Computed values

PET-OMat-S (machine-learned potential) run on InGaAs₂ [R3m, rhombohedral] (remark: without LO-TO splitting) finished: highest optical phonon frequency at Γ = 242 1/cm
GGA-PBEsol run on AgCuGa₂O₄ [P6̄m2, hexagonal] (remark: without LO-TO splitting) finished: highest optical phonon frequency at Γ = 724 1/cm
GGA-PBEsol run on Zn₂Sb₂O₇ [C2/c, monoclinic], cell parameters taken from Zn₂V₂O₇ (remark: without LO-TO splitting) finished: highest optical phonon frequency at Γ = 811 1/cm
r²SCAN run on KMg₂Cd₂Sb₃ [R3̄m, rhombohedral] (remark: without LO-TO splitting) finished: highest optical phonon frequency at Γ = 297 1/cm
GGA-PBEsol run on SrMg₅ [P6/mmm, hexagonal] (remark: without LO-TO splitting) finished: highest optical phonon frequency at Γ = 285 1/cm
GGA-PBEsol run on SrGaP [P4/nmm, tetragonal], cell parameters taken from SrSnP (remark: without LO-TO splitting) finished: highest optical phonon frequency at Γ = 353 1/cm
r²SCAN run on LaAgMgGa₄ [P4/mmm, tetragonal] (remark: without LO-TO splitting) finished: highest optical phonon frequency at Γ = 229 1/cm
GGA-PBEsol run on RbNaZn₂P₂ [P4mm, tetragonal] (remark: without LO-TO splitting) finished: highest optical phonon frequency at Γ = 296 1/cm
PET-OMAD-S (machine-learned potential) run on BiAlS₃ [P2₁/m, monoclinic] (remark: without LO-TO splitting) finished: highest optical phonon frequency at Γ = 417 1/cm
PBEsol+D4 run on Ca₃SeC₃ [Cmmm, orthorhombic], +0.5% [010] uniaxial strain (remark: without LO-TO splitting) finished: highest optical phonon frequency at Γ = 1676 1/cm
GFN1-xTB (tight binding) run on InGa₅As₆ [P3m1, trigonal] (remark: without LO-TO splitting) finished: highest optical phonon frequency at Γ = 257 1/cm
r²SCAN run on InVO₄-V (remark: without LO-TO splitting) finished: highest optical phonon frequency at Γ = 827 1/cm [measured: InVO4 (Cmcm): highest zone-centre phonon = 918 cm⁻¹ (Raman)]
r²SCAN run on In₂Ga₃N₅ [I4̄m2, tetragonal] (remark: without LO-TO splitting) finished: highest optical phonon frequency at Γ = 670 1/cm
r²SCAN run on MgZn2Se3 [Cmc21] (remark: without LO-TO splitting) finished: highest optical phonon frequency at Γ = 282 1/cm
HSE run on Ti₂TaNi [P4/mmm, tetragonal], cell parameters taken from Ti₂MoNi (remark: without LO-TO splitting) finished: highest optical phonon frequency at Γ = 303 1/cm
DFT-LDA run on GeSSe [I212121] (remark: doubtful: it relaxed to a cell whose proportions differ from the given one's by over 8%; without LO-TO splitting) finished: highest optical phonon frequency at Γ = 388 1/cm
CHGNet 0.3.0 (machine-learned potential) run on Na2Rh [Fm-3m], at 4 GPa (remark: without LO-TO splitting) finished: highest optical phonon frequency at Γ = 215 1/cm
GGA-PBEsol run on SiAs [I4mm, tetragonal] (remark: without LO-TO splitting) finished: highest optical phonon frequency at Γ = 329 1/cm
HSE run on PtNi [R3̄m, rhombohedral] (remark: without LO-TO splitting) finished: highest optical phonon frequency at Γ = 228 1/cm
GGA-PBEsol run on Ta₂AgAl₅ [P4/mmm, tetragonal] (remark: without LO-TO splitting) finished: highest optical phonon frequency at Γ = 321 1/cm
HSE run on BaZnGa₂Al [I4̄m2, tetragonal], -1% [001] uniaxial strain (remark: without LO-TO splitting) finished: highest optical phonon frequency at Γ = 252 1/cm
GAM run on MgZnAl [F4̄3m, cubic] (remark: without LO-TO splitting) finished: highest optical phonon frequency at Γ = 260 1/cm
SevenNet-l3i5 (machine-learned potential) run on Ni₂PdIn [P4/mmm, tetragonal] (remark: without LO-TO splitting) finished: highest optical phonon frequency at Γ = 233 1/cm
GGA-PBEsol run on Ba₂AgAuSb₂ [Pc, monoclinic] (remark: without LO-TO splitting) finished: highest optical phonon frequency at Γ = 167 1/cm
MACE-MPA-0+D3(BJ) (machine-learned potential) run on In₂Al₅As₆Sb [R3m, rhombohedral] (remark: without LO-TO splitting) finished: highest optical phonon frequency at Γ = 358 1/cm
HSE run on BaMgOPo [P6₃mc, hexagonal], biaxial ε_∥ = +1%, (0001) plane (remark: without LO-TO splitting) finished: highest optical phonon frequency at Γ = 635 1/cm
HSE run on ZnIn2Se4 [P-42m], +1% biaxial strain in the (001) plane (remark: without LO-TO splitting) finished: highest optical phonon frequency at Γ = 211 1/cm
GGA-PBEsol run on Cr₇Al₂ [P3̄m1, trigonal] (remark: without LO-TO splitting) finished: highest optical phonon frequency at Γ = 405 1/cm
r²SCAN run on CdGa₂Se₄ [P4̄2m, tetragonal], cell parameters taken from ZnGa₂Se₄ (remark: without LO-TO splitting) finished: highest optical phonon frequency at Γ = 276 1/cm [measured: unstrained CdGa2Se4 (I-4): highest zone-centre phonon = 257 cm⁻¹ (single crystal, room-temperature Raman)]
r²SCAN run on CaMo₂O₅ [P2₁/m, monoclinic], biaxial ε_∥ = +3%, (100) plane (remark: without LO-TO splitting) finished: highest optical phonon frequency at Γ = 836 1/cm
SevenNet-0 (machine-learned potential) run on WCo5 [P-62m] (remark: without LO-TO splitting) finished: highest optical phonon frequency at Γ = 306 1/cm
GGA-PBEsol run on MoAgNi2 [I-4m2] (remark: without LO-TO splitting) finished: highest optical phonon frequency at Γ = 259 1/cm